DFT results

Crystal & Space group & Case & Theory & Remark & Result & lab value \\
\hline
AlNb & No. 141 & - & r2SCAN & - & density of states within about 0.4 eV of the Fermi energy 0.338 states/eV per atom & - \\
vanadium ditelluride & No. 164 & - & rVV10 & - & density of states within about 0.4 eV of the Fermi energy 0.878 states/eV per atom; degree of spin polarisation around E$_{F}$ 63.47 %; largest local magnetic moment (spin contribution) 1.322 μ_B; magnetocrystalline anisotropy per atom (positive favours an easy axis over an easy plane) -0.262 meV atom⁻¹; magnetocrystalline anisotropy constant K (K > 0 for an easy axis) -1.569 MJ/m³; orbital magnetic moment of the most magnetic element -0.036 μ_B & - \\
GaCoMnTi & No. 216 & - & r2SCAN & doubtful: it includes the strain energy of another functional's geometry & ΔE$_{f}$ -0.27 eV per atom & - \\
Pt$_{2}$TiS$_{6}$ & No. 148 & - & r2SCAN+D3(BJ) & - & electron effective mass m* 1.44 mₑ & - \\
W$_{2}$VSi$_{3}$C$_{6}$ & No. 156 & - & r2SCAN & - & calculated E$_{gap}$ 0.00 eV & - \\
Hf2ZrTiSi4 & Pm & - & PBEsol & - & density of states within about 0.4 eV of the Fermi energy 0.323 states/eV per atom & - \\
SrCaPd4Al2 & P21/m & 2 + 2 superlattice & PBEsol & - & ΔE$_{f}$ -0.73 eV per atom & - \\
CdHgZn4Se2Te4 & C222 & 2 + 2 superlattice & HISS & - & calculated E$_{gap}$ 0.69 eV & - \\
Ga$_{4}$AsPSb$_{2}$ & No. 166 & m/n superlattice, m = 2, n = 2 & MACE-MPA-0 (machine-learned potential) & - & compression modulus 54 GPa & - \\
OsN2 & Pnnm & - & HSE06 & - & compression modulus 408 GPa & bulk modulus = 358 GPa (synchrotron XRD in diamond-anvil cell) \\
Ru$_{4}$SiGe & No. 14 & m/n superlattice, m = 2, n = 2 & PBEsol & - & density of states within about 0.4 eV of the Fermi energy 0.820 states/eV per atom; shear modulus (VRH average) 108.1 GPa; modulus of elasticity (Hill average) 286.6 GPa; polycrystalline Poisson's ratio ν (Hill average) 0.325; longitudinal sound velocity v$_{l}$ (polycrystalline) 6.280 km s⁻¹; transverse elastic wave velocity in the polycrystal 3.199 km s⁻¹ & - \\
RhCoMoTa & No. 47 & - & r2SCAN & - & theoretical density 12.84 g cm⁻³; average nearest-neighbor distance 2.694 Å; lattice parameter along the a axis 3.808 Å; cell parameter along the b axis 3.812 Å; c lattice constant 3.908 Å; avg. distance from Co to its 12 NNs 2.717 Å & - \\